Computed values

- SrTaNO2 [Pmc21], +2% uniaxial strain along [010], other dimensions held: WC calculated smallest direct gap 1.356 eV; vs experiment: unstrained SrTaNO2 (tetragonal perovskite, I4/mcm): band gap 2.1 eV (powder, diffuse reflectance)
- Sr8CuN4 [R-3m]: PET-OMAD-S (machine-learned potential) volume 27.2 Å³/atom
- rhombohedral Mg4CdS3Se2 [R3m, no. 160]: PBEsol volume 19.0 Å³/atom
- AuFeIBr3 [P1]: r²SCANh net moment 0.00 μB/atom
- hexagonal Ag3PtGa3Ge2 [P-62m, no. 189]: LDA calculated band gap 0.00 eV
- trigonal BaTaRhO6 [P312, no. 149]: MACE-MPA-0 (machine-learned potential) elastic constant C44 28.15 GPa, Poisson's ratio (Hill average) 0.327, longitudinal speed of sound in a polycrystal 4.488 km/s, transverse speed of sound in a polycrystal 2.275 km/s, elastic Debye temperature 301.4 K
- LuCr2AlO6 [R3], on the lattice of ScCr2AlO6: PBEsol bulk modulus 248 GPa
- C10H14O4Pt [P-1], -2.4% biaxial strain in the (001) plane: r²SCAN+rVV10 energy relative to the unstrained cell 1.098 meV/atom, mean in-plane stress, positive in tension -0.931 GPa
- trigonal V2Co [P-3m1, no. 164]: PET-OMat-S (machine-learned potential) (remark: without LO-TO splitting) top optical phonon 280 cm-1
- SrCu3 [R-3m]: PBEsol+D3(BJ) density of states within about 0.2 eV of the Fermi level 0.393 states/eV per atom, mean Fermi velocity 6.351 10⁵ m/s
- rhombohedral Ni2AgAl4 [R-3m, no. 166]: PBEsol volume 15.7 Å³/atom
- monoclinic MgCdSe2 [Cm, no. 8]: HSE06 calculated smallest direct gap 2.454 eV
- orthorhombic V2Mn2FeAl [Cmcm, no. 63]: r2SCAN (remark: doubtful) density of states within about 0.4 eV of the Fermi level 0.830 states/eV per atom, spin polarisation near the Fermi level 16.58 %, largest spin moment on one atom 1.837 μB
- orthorhombic Ca4TiSiO8 [Cmmm, no. 65]: PBEsol (remark: doubtful) hole mass (harmonic mean over directions) 1.315 m_e
- orthorhombic potassium metaniobate, +4.5% shear, axes [001] and [100]: r2SCAN (remark: doubtful) hole mass (harmonic mean over directions) 1.599 m_e
- monoclinic Sr2Mo2CP2 [C2/m, no. 12]: MACE-MPA-0 (machine-learned potential) lowest optical phonon at the zone centre (negative if imaginary) 89.82 cm⁻¹
- WAu4 [I4/m]: r²SCAN+rVV10 (remark: doubtful: the average over energy may be far from the value at the Fermi level itself, and can even change the other way) density of states within about 0.2 eV of the Fermi level 0.884 states/eV per atom
- rhombohedral RuCo3GeSi3 [R3, no. 146], -2% (0001) biaxial strain: AM05 (remark: doubtful: the smearing may have much effect on the result) largest spin moment on one atom 0.000 μB
- CuCrO2 [P63/mmc], spins parallel: AM05 volume 10.7 Å³/atom; vs experiment: CuCrO2 (P63/mmc): volume 10.92 Å³/atom (diffraction)
- monoclinic In3GaAl4SbAs7 [Pm, no. 6], +3.6% (100) biaxial strain: r2SCAN energy relative to the unstrained cell 22.25 meV/atom, mean in-plane stress, positive in tension 3.740 GPa
- orthorhombic trifluoroarsine (AsF3) [Ama2, no. 40]: HSEsol onset of strong absorption (10 per μm) 7.097 eV, extinction coefficient at 589 nm 0.000
- CuHg2InS4 [Pmn21]: HSE06 calculated smallest direct gap 0.775 eV
- Mo2Ag2NiAl3 [P4mm]: r2SCAN net moment 0.21 μB/atom
- AgAlS2 [P3m1]: r2SCAN shear modulus (Hill average) 34.26 GPa, Young's modulus (Hill average) 90.57 GPa, elastic constant C11 136.0 GPa, elastic constant C12 53.97 GPa, elastic constant C13 50.19 GPa
- Cu2HgSiO4 [Pmn21]: optB88-vdW volume 12.3 Å³/atom
- triclinic Cs2AlGaC4O12 [P-1, no. 2]: rMS-RPBEl energy of formation -1.64 eV/atom
- CsCoTiO4 [Cm]: PBE+U energy of formation -2.43 eV/atom
- trigonal AlSiO3 [P-31m, no. 162], +0.5% (0001) biaxial strain: PBEsol hole mass (harmonic mean over directions) 0.818 m_e, energy relative to the unstrained cell 0.588 meV/atom, mean in-plane stress, positive in tension 2.016 GPa
- monoclinic SnGeSe2 [C2/m, no. 12], -2% [0001] uniaxial strain: r2SCAN energy relative to the unstrained cell 2.111 meV/atom, uniaxial stress, positive in tension -1.306 GPa
- orthorhombic CH3GeNO [Pnma, no. 62]: HSE06+D3(BJ) calculated band gap 6.46 eV
- AgAu3Ge [C2/c]: HSE06 energy of formation 0.05 eV/atom
- rhombohedral Y4Cu2ZnGa [R-3m, no. 166]: r2SCAN elastic constant C33 120.6 GPa, elastic constant C44 33.55 GPa, Poisson's ratio (Hill average) 0.284, longitudinal speed of sound in a polycrystal 4.496 km/s, transverse speed of sound in a polycrystal 2.467 km/s, elastic Debye temperature 292.8 K